| formula | space group | case | experiment | method | remark | calculated band gap [eV] |
|---|---|---|---|---|---|---|
| W2SeS3 | P63/mmc | - | - | HSE06 | - | 1.7 |
| Pt<sub>3</sub>TbH | #160 | - | - | r2SCAN | 4f levels left out | 0.0 |
| OsSbO4 | C2/c | - | - | HSE06 | - | 1.0 |
| HgBeTe2 | I-42d | - | - | HSE06 | - | 1.6 |
| Sc2Ge2O7 | Fd-3m | start: r²SCAN | - | GW (G₀W₀@r2SCAN) | - | 6.4 |
| PtFe<sub>8</sub> | #139 | - | - | r2SCAN | - | 0.0 |
| Mg2RhAgSb2 | P-4m2 | - | - | HSE06 | - | 0.0 |
| sodium trioxovanadate(V) | #60 | - | NaVO3 (C2/c): band gap = 3.1 eV (powder, 295 K, diffuse reflectance) | r2SCAN | - | 3.6 |
| Ba2ZnO2Cl2 | Cmce | - | - | HSE06 | - | 4.5 |
| tricadmium silicate | #132 | - | - | G0W0 with spin-orbit coupling | - | 1.8 |
| CrRbO<sub>2</sub> | #194 | - | - | r2SCAN | - | 2.5 |
| Zn<sub>4</sub>Li<sub>7</sub>NaGe<sub>4</sub>Se<sub>8</sub>S<sub>8</sub> | #1 | - | - | HSE06 | - | 3.0 |
| Nb<sub>4</sub>MgO<sub>10</sub> | #1 | - | - | G0W0 with spin-orbit coupling | - | 1.2 |
| W12Te2Se11S11 | P31m | start: r²SCAN | - | GW (G₀W₀@r2SCAN) | - | 1.1 |
| MgTe | Pm-3n | - | MgTe (phase not stated): band gap = 3.49 eV | HSE06 | - | 3.0 |
| RaBaGaTaO6 | F-43m | - | - | HSE06 | - | 5.5 |